BeZnS2 in P3m1 was studied in SevenNet-0 (machine-learned potential), where its elastic constant C44 equals 31.51 GPa, its Poisson's ratio (Hill average) equals 0.296, its longitudinal speed of sound in a polycrystal equals 6.112 km/s, its transverse speed of sound in a polycrystal equals 3.291 km/s and its elastic Debye temperature equals 422.4 K.

hexagonal BaAuSb in P63/mmc was studied in DFT (PBEsol), where its elastic constant C44 equals 26.01 GPa, its Poisson's ratio (Hill average) equals 0.263, its longitudinal speed of sound in a polycrystal equals 3.275 km/s, its transverse speed of sound in a polycrystal equals 1.859 km/s and its elastic Debye temperature equals 198.0 K.

Within DFT (PBEsol), cubic LiMgPdSn in F-43m is found to have an elastic constant C44 of 69.82 GPa, a Poisson's ratio (Hill average) of 0.286, a longitudinal speed of sound in a polycrystal of 4.657 km/s, a transverse speed of sound in a polycrystal of 2.549 km/s and an elastic Debye temperature of 331.7 K.

Within MACE-MPA-0 (machine-learned potential), Ta2WRu in P4/mmm is found to have an elastic constant C44 of 104.4 GPa, a Poisson's ratio (Hill average) of 0.321, a longitudinal speed of sound in a polycrystal of 5.211 km/s, a transverse speed of sound in a polycrystal of 2.677 km/s and an elastic Debye temperature of 350.3 K.

hexagonal VW3N4 in P-6m2 was studied in PET-OMAD-S (machine-learned potential), where its elastic constant C44 equals 121.6 GPa, its Poisson's ratio (Hill average) equals 0.311, its longitudinal speed of sound in a polycrystal equals 6.269 km/s, its transverse speed of sound in a polycrystal equals 3.283 km/s and its elastic Debye temperature equals 512.6 K.

quartz (SiO2) in P3221 was studied in PET-OMAD-S (machine-learned potential), where its elastic constant C44 equals 53.47 GPa, its Poisson's ratio (Hill average) equals 0.074, its longitudinal speed of sound in a polycrystal equals 5.859 km/s, its transverse speed of sound in a polycrystal equals 3.974 km/s and its elastic Debye temperature equals 550.4 K. When it is measured, the C44 is 58.2 GPa (experiment quoted from Kushibiki et al.), the Poisson's ratio is 0.08 (quartz, isotropic mean value for mineral), the longitudinal speed of sound is 5970 m/s (quartz, mean over crystal orientations), the transverse speed of sound is 4.09 km/s (295 K, Voigt-Reuss-Hill average of measured elastic constants) and the Debye temperature is 572 K (α, calorimetric, from low-temperature specific heat).

alpha-AlF3 was studied in DFT (PBEsol), where its elastic constant C44 equals 73.99 GPa, its longitudinal speed of sound in a polycrystal equals 6.265 km/s, its transverse speed of sound in a polycrystal equals 4.449 km/s and its elastic Debye temperature equals 644.5 K.

Within SevenNet-0 (machine-learned potential), NiAs-type ScTe is found to have an elastic constant C44 of 42.62 GPa, a Poisson's ratio (Hill average) of 0.336, a longitudinal speed of sound in a polycrystal of 4.146 km/s, a transverse speed of sound in a polycrystal of 2.063 km/s and an elastic Debye temperature of 233.8 K.

Within DFT (PBEsol), L12 TaIr3 is found to have an elastic constant C44 of 277.4 GPa, a Poisson's ratio (Hill average) of 0.237, a longitudinal speed of sound in a polycrystal of 5.546 km/s, a transverse speed of sound in a polycrystal of 3.256 km/s and an elastic Debye temperature of 439.4 K.

Within DFT (PBEsol), Rh is found to have an elastic constant C44 of 213.0 GPa, a Poisson's ratio (Hill average) of 0.254, a longitudinal speed of sound in a polycrystal of 6.483 km/s, a transverse speed of sound in a polycrystal of 3.724 km/s and an elastic Debye temperature of 516.8 K. When it is measured, the C44 is 184.1 GPa (single crystal, 300 K), the Poisson's ratio is 0.26 (fcc), the longitudinal speed of sound is 6190 m/s, the transverse speed of sound is 3465 m/s, or 3.465 km/s (polycrystal, 293 K) and the Debye temperature is 480 K (compiled low-temperature limit).

KLuS2 in R-3m was studied in PET-OMAD-S (machine-learned potential), where its elastic constant C44 equals 27.62 GPa, its Poisson's ratio (Hill average) equals 0.306, its longitudinal speed of sound in a polycrystal equals 3.789 km/s, its transverse speed of sound in a polycrystal equals 2.004 km/s and its elastic Debye temperature equals 231.0 K.

Within PET-OMAD-S (machine-learned potential), trigonal BaAlGeH in P3m1 is found to have an elastic constant C44 of 39.55 GPa, a Poisson's ratio (Hill average) of 0.198, a longitudinal speed of sound in a polycrystal of 4.452 km/s, a transverse speed of sound in a polycrystal of 2.733 km/s and an elastic Debye temperature of 326.8 K.

rock-salt CsF in Fm-3m (pressure: 2 GPa) was studied in DFT (PBE), where its elastic constant C44 equals 7.08 GPa, its Poisson's ratio (Hill average) equals 0.340, its longitudinal speed of sound in a polycrystal equals 3.078 km/s, its transverse speed of sound in a polycrystal equals 1.517 km/s and its elastic Debye temperature equals 170.4 K. Measurements on CsF (Fm-3m) at ambient pressure find a Poisson's ratio of 0.318 (Voigt-Reuss-Hill average of Haussühl's measured elastic constants) and a Debye temperature of 245 K (from measurements near half the Debye temperature). Measurements on CsF (NaCl structure, Fm-3m) at ambient pressure find a C44 of 7.03 GPa (single crystal, 298 K, adiabatic, ultrasonic).

cubic MgNiP in F-43m was studied in DFT-LDA, where its elastic constant C44 equals 43.01 GPa, its Poisson's ratio (Hill average) equals 0.339, its longitudinal speed of sound in a polycrystal equals 6.403 km/s, its transverse speed of sound in a polycrystal equals 3.164 km/s and its elastic Debye temperature equals 440.9 K.

Within DFT (PBEsol), scheelite-type CaWO4 is found to have an elastic constant C44 of 28.05 GPa, a Poisson's ratio (Hill average) of 0.343, a longitudinal speed of sound in a polycrystal of 4.389 km/s, a transverse speed of sound in a polycrystal of 2.144 km/s and an elastic Debye temperature of 306.2 K. As measured, CaWO4 (I41/a) has a C44 of 35.2 GPa (1.5 K, ultrasound velocities), a Poisson's ratio of 0.29, a longitudinal speed of sound of 4.697 km/s (tetragonal, 293 K, Hill average of measured adiabatic single-crystal elastic constants), a transverse speed of sound of 2.465 km/s (tetragonal, 295 K, Hill average of single-crystal elastic constants) and a Debye temperature of 246.5 K (from elastic constants extrapolated to 0 K, counting 2 ions (Ca, WO4) per formula unit).

Within PET-OMAD-S (machine-learned potential), wurtzite AlP in P63mc is found to have an elastic constant C44 of 33.35 GPa, a highest zone-centre vibration of the computed cell of 431.9 cm⁻¹, a Poisson's ratio (Hill average) of 0.290, a longitudinal speed of sound in a polycrystal of 7.606 km/s, a transverse speed of sound in a polycrystal of 4.138 km/s and an elastic Debye temperature of 502.4 K. In the lab, AlP (F-43m) shows a Debye temperature of 687 K (300 K).

Within DFT (PBEsol), cubic ScMg in Pm-3m (cell parameters taken from ScAg) is found to have an elastic constant C44 of 69.97 GPa, a Drude plasma energy (mean over directions) of 4.409 eV, a resistivity times mean free path, ρλ (mean over directions) of 9.191 10⁻¹⁶ Ω m² and a Poisson's ratio (Hill average) of 0.314.

Within PET-OMat-S (machine-learned potential), tetragonal Ga2AlSbAs2 in I-4m2 is found to have an elastic constant C44 of 43.79 GPa, a Poisson's ratio (Hill average) of 0.247, a Vickers hardness (empirical estimate) of 5.122 GPa, a longitudinal speed of sound in a polycrystal of 4.628 km/s, a transverse speed of sound in a polycrystal of 2.681 km/s and an elastic Debye temperature of 300.2 K.

Within PET-OMAD-S (machine-learned potential), tetragonal ScAlN2 in P-4m2 is found to have an elastic constant C44 of 69.90 GPa, a Poisson's ratio (Hill average) of 0.336, a longitudinal speed of sound in a polycrystal of 8.577 km/s, a transverse speed of sound in a polycrystal of 4.265 km/s and an elastic Debye temperature of 617.8 K.

Within DFT (PBEsol), CsCl-type LaCd (pressure: 1 GPa) is found to have an elastic constant C44 of 38.25 GPa and a Poisson's ratio (Hill average) of 0.347.

rhombohedral Mg2PI in R-3m was studied in PET-OMat-S+D3(BJ) (machine-learned potential), where its elastic constant C44 equals 18.71 GPa, its Poisson's ratio (Hill average) equals 0.244, its longitudinal speed of sound in a polycrystal equals 4.817 km/s, its transverse speed of sound in a polycrystal equals 2.802 km/s and its elastic Debye temperature equals 326.9 K.

rock-salt NbC in Fm-3m was studied in DFT (PBEsol), where its elastic constant C44 equals 170.8 GPa, its Poisson's ratio (Hill average) equals 0.228, its longitudinal speed of sound in a polycrystal equals 8.755 km/s, its transverse speed of sound in a polycrystal equals 5.195 km/s and its elastic Debye temperature equals 770.4 K. As measured, it has a C44 of 150 GPa (rock salt, single crystal), a Poisson's ratio of 0.21 (fcc) and a Debye temperature of 790 K (calorimetric, T³ term of the low-temperature heat capacity).

Within PET-OMat-S (machine-learned potential), ScGaAl2N4 in R3m is found to have an elastic constant C44 of 114.1 GPa, a Poisson's ratio (Hill average) of 0.243, a longitudinal speed of sound in a polycrystal of 9.116 km/s, a transverse speed of sound in a polycrystal of 5.314 km/s and an elastic Debye temperature of 827.4 K.

tetragonal Cd2ZnSeTe2 in I-4m2 was studied in PET-OMat-S (machine-learned potential), where its elastic constant C44 equals 21.91 GPa, its Poisson's ratio (Hill average) equals 0.325, its longitudinal speed of sound in a polycrystal equals 3.333 km/s, its transverse speed of sound in a polycrystal equals 1.698 km/s and its elastic Debye temperature equals 178.7 K.

Within DFT (PBEsol), Heusler LiIrGa2 (pressure: 6 GPa) is found to have an elastic constant C44 of 99.84 GPa and a Poisson's ratio (Hill average) of 0.373.

Within PET-OMAD-S (machine-learned potential), hexagonal CdTe is found to have an elastic constant C44 of 11.52 GPa, a Poisson's ratio (Hill average) of 0.354, a longitudinal speed of sound in a polycrystal of 3.153 km/s, a transverse speed of sound in a polycrystal of 1.498 km/s and an elastic Debye temperature of 154.5 K. Measurements on CdTe (F-43m) find a Poisson's ratio of 0.4, a longitudinal speed of sound of 3.08 km/s and a Debye temperature of 162 K. Measurements on CdTe (zincblende, F-43m) find a transverse speed of sound of 1.7 km/s (300 K).

fcc Ca in Fm-3m was studied in DFT (PBEsol), where its elastic constant C44 equals 13.64 GPa, its Poisson's ratio (Hill average) equals 0.306, its longitudinal speed of sound in a polycrystal equals 4.180 km/s, its transverse speed of sound in a polycrystal equals 2.210 km/s and its elastic Debye temperature equals 214.0 K. When it is measured, the C44 is 14 GPa (single crystal), the Poisson's ratio is 0.31 (fcc, polycrystal, derived from measured elastic moduli), the longitudinal speed of sound is 4180 m/s (α (Cu type, fcc)), the transverse speed of sound is 2.49 km/s and the Debye temperature is 239 K (0 to 4.1 K, calorimetric).

Within PET-OMat-S (machine-learned potential), tetragonal CoPtCuAl3 in P4mm is found to have an elastic constant C44 of 92.48 GPa and a Poisson's ratio (Hill average) of 0.384.

NiCuAl2 in R3m was studied in PET-OMAD-S (machine-learned potential), where its elastic constant C44 equals 30.24 GPa, its Poisson's ratio (Hill average) equals 0.356, its longitudinal speed of sound in a polycrystal equals 5.497 km/s, its transverse speed of sound in a polycrystal equals 2.603 km/s and its elastic Debye temperature equals 370.5 K.

tetragonal NaFeAs in P4/nmm was studied in PET-OMAD-S (machine-learned potential), where its elastic constant C44 equals 25.46 GPa, its Poisson's ratio (Hill average) equals 0.237, its longitudinal speed of sound in a polycrystal equals 4.251 km/s, its transverse speed of sound in a polycrystal equals 2.495 km/s and its elastic Debye temperature equals 319.3 K.

Within PET-MAD-S 1.6 (machine-learned potential), tetragonal NbAlC in P4/nmm (remark: doubtful: the cell is unstable against strain in DFT) is found to have an elastic constant C44 of 79.71 GPa, a Poisson's ratio (Hill average) of 0.298, a longitudinal speed of sound in a polycrystal of 7.353 km/s, a transverse speed of sound in a polycrystal of 3.946 km/s and an elastic Debye temperature of 561.1 K.

Within PET-OMat-S (machine-learned potential), tetragonal KNaTe in P4/nmm is found to have an elastic constant C44 of 9.16 GPa, a Poisson's ratio (Hill average) of 0.260, a longitudinal speed of sound in a polycrystal of 3.129 km/s, a transverse speed of sound in a polycrystal of 1.781 km/s and an elastic Debye temperature of 178.8 K.